1T-CrTe2 in P-3m1, sheet, 4 layers; LDA (VWN); calculated bandgap: 0.00 eV
ordered Sn0.5Si0.5O2 in C2221; SevenNet-l3i5 (machine-learned potential); bulk elastic modulus: 8 GPa
InGaAl2O6 in Cm; DFT (PBE); formation energy from the elements: -2.31 eV per atom
lutetium orthotantalate in I41/amd; r2SCAN meta-GGA; formation energy from the elements: -3.40 eV per atom
BeZnSTe(010) surface in Cm, film 7.7 angstroms in thickness; DFT (PBEsol); electron affinity: 3.47 eV
L10 NiPt(110) surface in P4/mmm, film 15.4 angstroms in thickness; DFT (PBE); average nearest-neighbor distance: 2.615 angstrom; film thickness measured between the outermost atomic centers: 13.41 angstrom; minimum atomic pair distance r_min: 2.576 angstrom
ordered Ga0.5Al0.5P(11-20) surface in P3m1, film 3.9 angstroms in thickness; DFT (PBE); average nearest-neighbor distance: 2.306 angstrom; film thickness measured between the outermost atomic centers: 2.302 angstrom; minimum atomic pair distance r_min: 2.303 angstrom
tetragonal FeTe in P4/nmm; r2SCAN+rVV10; lattice parameter a: 3.597 angstrom; length of lattice vector c: 6.881 angstrom [measured: a = 3.81, c = 6.276 Å (powder X-ray diffraction)]
Ti3NbCo8 in P-4m2; DFT (PBE); density of states within about 0.4 eV of the Fermi energy: 1.437 states/eV per atom
Ru2Pt2NiAl5 in P4mm; MACE-MPA-0 (machine-learned potential); elastic constant C44: 92.29 GPa
Ti4Al3Si5 in Cm; DFT (PBEsol); density of states within about 0.4 eV of the Fermi energy: 0.443 states/eV per atom; G_VRH: 100.2 GPa; VRH-averaged elastic modulus E: 238.6 GPa; maximum phonon frequency at Γ (simulation cell): 441.9 cm^-1; mixing energy relative to TiSi2 and TiAl2 in the Cmcm structure: -9.367 meV atom⁻¹; Poisson's ratio (Voigt–Reuss–Hill average): 0.191
lanthanum carbide, (001)-oriented film, thickness of about 13 Å, with substitution of the outermost C by B; DFT (PBEsol); density of states within about 0.2 eV of the Fermi energy: 0.469 states/eV per atom
chalcopyrite copper gallium selenide(110) surface, film 11.9 angstroms in thickness; WC; calculated direct band gap: 0.990 eV [measured: bulk CuGaSe2 (I-42d): band gap 1.7 eV (experimental value quoted from Samanta)]
γ-nickel(110) surface, film 7.3 angstroms in thickness; DFT (PBEsol); vacuum work function: 4.58 eV [measured: work function 5.04 eV (fcc, single crystal, (110) face, photoemission)]
MgZn3O4 in P3m1, (11-20) surface, 6.6 Å film; PBE+D3; electron affinity: 4.23 eV
dibarium nitride(11-20) surface in R-3m, film 5.9 angstroms in thickness; DFT (PBEsol); vacuum work function: 2.15 eV